Calculated properties

crystal, symmetry, case, functional, remark, result, lab value
CaZn₃In₄N₄, #107, -, DFT-r2SCAN, -, E_f 0.12 eV per atom, -
ordered Rb₀.₅Na₀.₅MgP, #99, "neutral P vacancy defect (site 1 of 2), simulation box of 24 atoms", DFT-HSE06, doubtful, calculated widest gap in the density of states around EF 0.758 eV; total magnetic moment per cell 0.500 μ_B; highest spin magnetic moment among all atomic sites 0.008 μ_B, -
SnS₂, #205, -, DFT-r2SCAN, -, reflectivity R(λ = 589 nm) 42.18 %; real part of the complex refractive index at 589 nm 3.632; Im(ñ) at 589 nm 1.915; real part of the complex refractive index at 193 nm 1.587; Im(ñ) at 193 nm 2.459, "SnS2 (P-3m1): refractive index 2.85 (at 589 nm, middle principal value)"
ordered Cs₀.₅Rb₁.₅IrClBr₅, #25, -, DFT-r2SCAN, -, density 4.762 g/cc; average nearest-neighbour interatomic distance 2.722 Å; lattice constant a 7.423 Å; lattice parameter b 7.448 Å; c-axis lattice parameter 10.37 Å; mean interatomic distance between cesium and its 12 nearest neighbouring atoms 3.737 Å, -
Mg₃Cd₃S₅Te, #8, "neutral Mg vacancy defect (next to 4 S), simulation box of 36 atoms", r2SCAN+rVV10, "doubtful: the moment doesn't fit the electron count, so bands are partly filled on this k-mesh", total magnetic moment per cell 1 μ_B; highest spin magnetic moment among all atomic sites 0.302 μ_B, -
LaY5Bi6, C2/m, -, DFT-PBEsol, without LO-TO splitting, highest optical phonon frequency at Γ 164 cm^-1, -
fluorite-type MgF₂, -, -, DFT-HSE06, -, volume 10.0 Å3/atom, MgF2 (P42/mnm): volume 10.87 Å³/atom (diffraction)
infinite-layer SrCuO₂, #123, "Ce at the Sr position, 1 of 8 replaced", DFT-r2SCAN, doubtful, substitutional energy -3.30 eV, -